{"formula": "PbZrO2Se", "sg": "P4/mmm", "case": "at 5 GPa", "xc": "PET-OMat-S (machine-learned potential)", "remark": "without LO-TO splitting", "highest-frequency Γ mode without LO–TO splitting [cm⁻¹]": 430}
{"formula": "tetragonal niobium phosphide", "sg": "I41md, #109", "case": "(110)-plane biaxial strain: -1%", "xc": "PET-OMat-S (machine-learned potential)", "remark": "without LO-TO splitting", "highest-frequency Γ mode without LO–TO splitting [cm⁻¹]": 385, "lab value": "unstrained NbP (non-centrosymmetric body-centred tetragonal (NbAs type), I41md): highest zone-centre phonon = 389.2 cm⁻¹ (single crystal, 300 K, polarized micro-Raman)"}
{"formula": "orthorhombic Mo3WS8", "sg": "Pmm2, #25", "xc": "PET-OMAD-S+D3(BJ) (machine-learned potential)", "remark": "without LO-TO splitting", "highest-frequency Γ mode without LO–TO splitting [cm⁻¹]": 469}
{"formula": "tetragonal HfAl2BaO6", "sg": "P4/mmm, #123", "xc": "SevenNet-l3i5 (machine-learned potential)", "remark": "without LO-TO splitting", "highest-frequency Γ mode without LO–TO splitting [cm⁻¹]": 954}
{"formula": "trigonal PbGeC2", "sg": "P3m1, #156", "xc": "PBEsol", "remark": "without LO-TO splitting", "highest-frequency Γ mode without LO–TO splitting [cm⁻¹]": 727}
{"formula": "ZB indium phosphide", "case": "(001)-plane biaxial strain: -3%", "xc": "RPBE", "remark": "without LO-TO splitting", "highest-frequency Γ mode without LO–TO splitting [cm⁻¹]": 289, "lab value": "unstrained InP (zinc blende, F-43m): highest zone-centre phonon = 305 cm⁻¹ (single crystal, 300 K, Raman scattering)"}
{"formula": "InGaP2", "sg": "P3m1", "case": "+4.5% biaxial strain in the (0001) plane, other dimensions held", "xc": "GFN1-xTB (tight binding)", "remark": "without LO-TO splitting", "highest-frequency Γ mode without LO–TO splitting [cm⁻¹]": 332, "lab value": "unstrained InGaP2 (alloy, F-43m): highest zone-centre phonon = 372 cm⁻¹ (infrared transmission)"}
{"formula": "cubic HgNa3", "sg": "Fm-3m, #225", "xc": "PBEsol", "remark": "without LO-TO splitting", "highest-frequency Γ mode without LO–TO splitting [cm⁻¹]": 144}
{"formula": "La2LuInO6", "sg": "R3", "xc": "MACE-MPA-0 (machine-learned potential)", "remark": "without LO-TO splitting", "highest-frequency Γ mode without LO–TO splitting [cm⁻¹]": 541}
{"formula": "L12 AuCu3", "sg": "Pm-3m", "xc": "EAM (force field)", "remark": "without LO-TO splitting", "highest-frequency Γ mode without LO–TO splitting [cm⁻¹]": 229}
{"formula": "WMoSe6", "sg": "P4mm", "xc": "PET-OMAD-S (machine-learned potential)", "remark": "without LO-TO splitting", "highest-frequency Γ mode without LO–TO splitting [cm⁻¹]": 356}
{"formula": "trigonal GeSi2", "sg": "P-3m1, #164", "case": "(0001)-plane biaxial strain: +2.4%", "xc": "GFN1-xTB (tight binding)", "remark": "without LO-TO splitting", "highest-frequency Γ mode without LO–TO splitting [cm⁻¹]": 412}
{"formula": "molybdenum disulfide", "case": "2D form, +3% uniaxial strain along the shortest lattice vector", "xc": "PBE", "remark": "without LO-TO splitting", "highest-frequency Γ mode without LO–TO splitting [cm⁻¹]": 454}
{"formula": "tetragonal Ni2Ta", "sg": "I4/mmm, #139", "xc": "PBE", "remark": "without LO-TO splitting", "highest-frequency Γ mode without LO–TO splitting [cm⁻¹]": 248}
{"formula": "cubic NiMo2", "sg": "Fm-3m, #225", "xc": "PET-OMat-S (machine-learned potential)", "remark": "without LO-TO splitting", "highest-frequency Γ mode without LO–TO splitting [cm⁻¹]": 194}
{"formula": "monoclinic Si8C3Ge5", "sg": "Cm, #8", "xc": "PET-OMat-S (machine-learned potential)", "remark": "without LO-TO splitting", "highest-frequency Γ mode without LO–TO splitting [cm⁻¹]": 734}
{"formula": "delafossite LaCuO2", "sg": "R-3m", "xc": "PBEsol", "remark": "without LO-TO splitting", "highest-frequency Γ mode without LO–TO splitting [cm⁻¹]": 647, "lab value": "highest zone-centre phonon = 652 cm⁻¹ (3-layer polytype, powder, Raman)"}
{"formula": "hexagonal WZrC2", "sg": "P-6m2, #187", "case": "(0001)-plane biaxial strain: +1%", "xc": "PET-OMat-S (machine-learned potential)", "remark": "without LO-TO splitting", "highest-frequency Γ mode without LO–TO splitting [cm⁻¹]": 672}
{"formula": "hexagonal SnAl", "sg": "P-6m2, #187", "case": "uniaxial [0001] strain of -4.5%, laterally clamped", "xc": "PET-OMAD-S (machine-learned potential)", "remark": "without LO-TO splitting", "highest-frequency Γ mode without LO–TO splitting [cm⁻¹]": 247}
{"formula": "rhombohedral Al5P2As3", "sg": "R3m, #160", "xc": "GFN1-xTB (tight binding)", "remark": "without LO-TO splitting", "highest-frequency Γ mode without LO–TO splitting [cm⁻¹]": 428}
{"formula": "orthorhombic Al2GaSb3", "sg": "Imm2, #44", "case": "uniaxial [010] strain of +2.25%, laterally clamped", "xc": "PBEsol", "remark": "without LO-TO splitting", "highest-frequency Γ mode without LO–TO splitting [cm⁻¹]": 305}
{"formula": "hexagonal ReSSe", "sg": "P-6m2, #187", "xc": "optB88-vdW", "remark": "without LO-TO splitting", "highest-frequency Γ mode without LO–TO splitting [cm⁻¹]": 354}
{"formula": "trigonal SiGe", "sg": "P3m1, #156", "case": "external pressure of 4 GPa", "xc": "PBE", "remark": "without LO-TO splitting", "highest-frequency Γ mode without LO–TO splitting [cm⁻¹]": 491, "lab value": "Si0.5Ge0.5 (diamond-type random alloy, Fd-3m): highest zone-centre phonon = 490 cm⁻¹ (film, 300 K, Raman scattering)"}
{"formula": "tetragonal Hf2PbBaO6", "sg": "P4/mmm, #123", "xc": "SevenNet-l3i5 (machine-learned potential)", "remark": "without LO-TO splitting", "highest-frequency Γ mode without LO–TO splitting [cm⁻¹]": 710}
{"formula": "trigonal VAlC2", "sg": "P3m1, #156", "xc": "PET-OMAD-S (machine-learned potential)", "remark": "without LO-TO splitting", "highest-frequency Γ mode without LO–TO splitting [cm⁻¹]": 729}
{"formula": "tetragonal PdHf2", "sg": "I4/mmm, #139", "xc": "PBE", "remark": "without LO-TO splitting", "highest-frequency Γ mode without LO–TO splitting [cm⁻¹]": 167}
{"formula": "rhombohedral GaIn2Sc2N5", "sg": "R3m, #160", "xc": "LDA", "remark": "without LO-TO splitting", "highest-frequency Γ mode without LO–TO splitting [cm⁻¹]": 635}
{"formula": "orthorhombic Ti2ZrHfO8", "sg": "Pmm2, #25", "case": "+1.2% uniaxial strain parallel to [001]", "xc": "MACE-MPA-0+D3(BJ) (machine-learned potential)", "remark": "without LO-TO splitting", "highest-frequency Γ mode without LO–TO splitting [cm⁻¹]": 640}
{"formula": "hcp magnesium", "sg": "P63/mmc, #194", "case": "(11-20)-plane biaxial strain: -1.6%", "xc": "PET-OMAD-S (machine-learned potential)", "remark": "without LO-TO splitting", "highest-frequency Γ mode without LO–TO splitting [cm⁻¹]": 268, "lab value": "unstrained Mg (hcp, P63/mmc): highest zone-centre phonon = 7.23 THz (290 K, Γ3+ mode, from force-constant fit to measured phonon data)"}
{"formula": "HfZrTi2S8", "sg": "Pm", "xc": "MACE-MPA-0 (machine-learned potential)", "remark": "without LO-TO splitting", "highest-frequency Γ mode without LO–TO splitting [cm⁻¹]": 325}
{"formula": "tetragonal PbZrSr2O6", "sg": "P4/mmm, #123", "case": "constrained to the Ba2ZrPbO6 lattice", "xc": "LDA", "remark": "without LO-TO splitting", "highest-frequency Γ mode without LO–TO splitting [cm⁻¹]": 752}
{"formula": "B2 ruthenium aluminide", "case": "(001)-plane biaxial strain: +3%", "xc": "PBEsol", "remark": "without LO-TO splitting", "highest-frequency Γ mode without LO–TO splitting [cm⁻¹]": 304}